First-principles data

formula	space group	system	functional	remark	result	experiment
KErS2	P63/mmc	-	GGA-PBEsol	-	largest spin moment on one atom 2.786 μB	-
RuLi₅O₄	C2/m	-	HSE	-	largest spin moment on one atom 2.356 μB	-
Gd7Cu8Ge10	Cmmm	-	PBE+U	-	largest spin moment on one atom 6.910 μB	-
V₂NdBaO₅	P4/mmm	-	GGA-PBEsol	-	largest spin moment on one atom 2.946 μB	-
Cr₂Te₂BrI	Pmm2	antiferromagnetic order between adjacent (110) planes	rev-vdW-DF2	-	largest spin moment on one atom 2.981 μB; energy relative to the ferromagnetic start 69.29 meV per Cr atom	-
MoV₂Se₂Te₄	P3m1	-	r²SCAN+rVV10	-	largest spin moment on one atom 1.159 μB	-
BiNiF₅	C2/c	moments aligned ↑↑↓↓	HSE	-	largest spin moment on one atom 1.793 μB; energy relative to the parallel start -5.853 meV per Ni atom	-
MnCaCl₄	P2/m	-	LDA+U	-	largest spin moment on one atom 4.622 μB	-
MoNbBa₂O₆	Fm3̄m	at p = 10 GPa	GGA-PBEsol	not the ground state; doubtful	largest spin moment on one atom 0.137 μB	-
GaMoOF₂	P4/mmm	-	GGA-PBEsol	doubtful	largest spin moment on one atom 0.307 μB	-
Mn₂La₂O₅	Pbam	+3% shear deformation between [001] and [010]	vdW-DF2	-	largest spin moment on one atom 3.363 μB	-
MnAlSb₂O₈	Cmmm	with the lattice vectors of CrMnSb₂O₈	HSE	-	largest spin moment on one atom 3.814 μB	-
Cu₃SrGe₄O₁₂	Im3̄	-	B3PW91	-	largest spin moment on one atom 0.706 μB	-
wolframite-type nickel(II) molybdate	-	-	r²SCAN	-	largest spin moment on one atom 1.638 μB; median energy of the optical transitions 4.698 eV	NiMoO4 (C2/m): ordered moment = 1.62 μB (for Ni, 1.5 K, neutron powder diffraction)
FeRb₂Se₂	Ibam	-	HLE16	-	largest spin moment on one atom 3.371 μB	-
CoSn₂N₂	I4/mmm	-	GGA-PBEsol	doubtful	largest spin moment on one atom 1.339 μB	-